Calculated properties

Compound; Symmetry; System; Theory; Remark; Maximum zone-center phonon frequency (no LO-TO splitting) [1/cm]; expt.
TaNi5; P-62m; -; r²SCAN; without LO-TO splitting; 296; -
Ag1 As2 Ga3 Te2; P-4m2, #115; -; GGA-PBEsol; without LO-TO splitting; 251; -
Hg1 Pb6 Se7; I4/mmm, #139; -; r²SCAN; without LO-TO splitting; 178; -
Al5 As4 In2 P3; R3m, #160; +1% biaxial strain in the (0001) plane, other dimensions held; r²SCAN; without LO-TO splitting; 442; -
Ga3 In1 S1 Te3; P3m1, #156; at 0.5 GPa; rVV10; without LO-TO splitting; 272; -
Ga4Se3S; P63mc; -; r2SCAN+D3(BJ); without LO-TO splitting; 334; Ga4Se3S (alloy, P-6m2): highest zone-centre phonon 324.9 cm⁻¹ (300 K, Raman scattering)
Au1 K5 P2; R-3m, #166; -; MACE-MPA-0+D3(BJ) (machine-learned potential); without LO-TO splitting; 299; -
Cs2 Sn1 Sr1 Te4; I-42m, #121; -; HSE12s; without LO-TO splitting; 187; -
Al1 As2 Bi2 In3; Fmm2, #42; -; PET-OMAD-S (machine-learned potential); without LO-TO splitting; 308; -
Al2 In1; C2/m, #12; -; r²SCAN; without LO-TO splitting; 281; -
Au2 Ni1 Zn1; Fm-3m, #225; -; HISS; without LO-TO splitting; 187; -
Au2 Y2 Zn1; Cmmm, #65; -; GGA-PBEsol; without LO-TO splitting; 184; -
YLuO3; Pnma; -; r²SCAN; without LO-TO splitting; 657; -
Ta2 Ti1 W1; F-43m, #216; -; EAM (force field); without LO-TO splitting; 242; -
C3 Y2 Zr1; I4/mmm, #139; -; HSE06; without LO-TO splitting; 532; -
AlNbO4 (aluminium niobate); P2/c, #13; -; PET-MAD-S 1.6 (machine-learned potential); without LO-TO splitting; 833; -
VRh; P4/mmm; -; r²SCAN; without LO-TO splitting; 257; -
Al1 As1 Ga6 Sb6; Imm2, #44; -0.5% uniaxial strain along [100]; GGA-PBEsol; without LO-TO splitting; 322; -
Nb1 Rh2; Fd-3m, #227; -; HSE06; without LO-TO splitting; 347; -
Sr2ZnN2; C2/m; -; GGA-PBEsol; without LO-TO splitting; 567; -
TaAu5; C2/m; at 9 GPa; EAM (force field); "doubtful: it relaxed to a cell whose proportions differ from the given one's by over 8%; without LO-TO splitting"; 144; -
Co2Al2Si; P-3m1; +2% uniaxial strain along [0001]; GGA-PBEsol; without LO-TO splitting; 390; -
C2 Cr2 N1 Nb1; Amm2, #38; -; r²SCAN; without LO-TO splitting; 659; -
Al1 O1 Se2 Y1; P4/nmm, #129; -; r²SCAN; without LO-TO splitting; 537; -
Al1 Ga4 Sr1; P6/mmm, #191; -; HISS; without LO-TO splitting; 199; -
Ag2 Cl3 Cs1; Immm, #71; -; GAM; without LO-TO splitting; 179; -
Al2 In2 N7 Sc3; R-3m, #166; -1% biaxial strain in the (0001) plane; GGA-PBEsol; without LO-TO splitting; 703; -
chalcopyrite zinc tin nitride; I-42d, #122; -; r²SCAN; without LO-TO splitting; 661; -
KRhSe2; P-3m1; on the lattice of KRhS2; HSE06; without LO-TO splitting; 286; -
Ga3 Pd2; P-3m1, #164; -; GGA-PBEsol; without LO-TO splitting; 224; -
Br6 Li2 Sn1; R-3, #148; at 4 GPa; rVV10; without LO-TO splitting; 303; -
Al1 Cu1 Ir1 Pd1; F-43m, #216; -; GAM; without LO-TO splitting; 314; -